We ran DFT (PBEsol) on ThSbSe [P4/nmm] and found that its volume is 25.8 Å3/atom.
We ran DFT (PBEsol) on Cs2CuBiF6 [Fm-3m] (remark: without LO-TO splitting) and found that its highest phonon wavenumber at q = 0 (without LO–TO splitting) is 377 1/cm.
When Hg3S2Se [P31m] is calculated with PET-OMat-S (machine-learned potential), the lowest zone-centre optic mode frequency (negative when imaginary) is 23.88 1/cm.
We ran PET-MAD-S 1.6 (machine-learned potential) on HfZr2N3 [P2/m] and found that its ΔHf is -1.96 eV atom⁻¹.
When TaWO4 [P-42_1m] (+3% uniaxial strain along [100], other dimensions held) is calculated with DFT (r2SCAN), the density of electronic states g(E) within roughly 0.4 eV on either side of the Fermi level is 0.350 states/eV per atom, the strain energy per atom is 12.15 meV atom⁻¹ and the uniaxial normal stress (compression negative) is 11.55 GPa.
We ran PBE+D3 on La2Cu2In [P4/mbm] and found that its volume is 23.7 Å3/atom. Measurements on it find a volume of 24.39 Å³/atom (diffraction).
We ran WC on LiSb [P4/mmm] and found that its density of electronic states g(E) within roughly 0.2 eV on either side of the Fermi level is 0.291 states/eV per atom and its average vF is 13.21 10⁵ m/s.
When Cs2SnI6 double perovskite (-2% biaxial strain in the (001) plane) is calculated with HSE06+D3(BJ), the calculated bandgap energy is 0.54 eV.